First-principles data

[DFT-r2SCAN] Sc3ZnAl7Ge (Pmmm): ΔE_f = -0.5 eV atom⁻¹
[HSE06+D3] Sb1 Sc1 (F-43m): ΔE_f = -0.5 eV atom⁻¹; vs measured: Sb1 Sc1 (Fm-3m): formation enthalpy = -224 kJ/mol (298 K, direct synthesis calorimetry)
[r2SCAN+rVV10] In2 Mg1 N4 Sn1 (Pmn21): ΔE_f = -0.4 eV atom⁻¹
[r2SCAN+rVV10] La1 Se1 Te1 Tl1 (F-43m): ΔE_f = -1.5 eV atom⁻¹